DFT results

crystal & symmetry & functional & volume [A^3/atom] & experiment \\
\hline
Ti3Fe9Si4 & P4/mmm & DFT-r2SCAN & 11.1 & - \\
AcIr2Be2 & Fddd & DFT-PBE & 17.6 & - \\
Sr2CuPdO4 & I-42m & DFT-PBE & 14.1 & - \\
YbAu2 & I4/mmm & DFT-PBE & 21.5 & volume = 19.53 Å³/atom (diffraction) \\